[GGA-PBEsol] Cs₂NbSbW₂O₁₂ (space group C2/m) (remark: doubtful): m_e* = 2.52 m_e
[DFT-LDA] gallium phosphide (GaP), (1 1 0) surface plane, 9.6 Å film: VBM depth below vacuum = 5.44 eV; vs observed: ionisation energy 6.01 eV ((110) face)